DFT (PBEsol) predicts that InAu3Sn (space group Pmmn) has a mean atomic volume of 20.6 Å^3/atom.
DFT (PBEsol) predicts that intermetallic Pt2Ni2CuRu3 (space group I4mm) has a mean atomic volume of 12.9 Å^3/atom.
DFT (r2SCAN) gives intermetallic MgScRhPd (space group F-43m) a mean atomic volume of 16.1 Å^3/atom.
TM predicts that MnIrSn (space group F-43m) has a mean atomic volume of 18.8 Å^3/atom. In the lab, it shows a volume of 19.69 Å³/atom (diffraction).
DFT (r2SCAN) predicts that intermetallic TiRuPtAl (space group P4mm) has a mean atomic volume of 14.4 Å^3/atom.
SevenNet-0 (machine-learned potential) predicts that intermetallic Rh3In (space group P63/mmc) has a mean atomic volume of 15.7 Å^3/atom.
r2SCAN+D3(BJ) gives HfPtSe3Te (space group P1) a mean atomic volume of 25.3 Å^3/atom.
DFT (PBEsol) gives ZnCd5Se3Te2S (space group Pm) a mean atomic volume of 28.5 Å^3/atom.
rVV10 gives the tantalum telluride Ta2Te3 (space group C2/m) a mean atomic volume of 27.2 Å^3/atom. Experimentally, it has a volume of 25.83 Å³/atom (diffraction).
rVV10 predicts that Sc2SeSTe (space group Cm) has a mean atomic volume of 25.2 Å^3/atom.
r2SCAN+rVV10 gives intermetallic ZrNb2Mo2 (space group Cmcm) a mean atomic volume of 17.6 Å^3/atom.
DFT (r2SCAN) predicts that In4AsSb3 (space group I-42m) has a mean atomic volume of 33.5 Å^3/atom.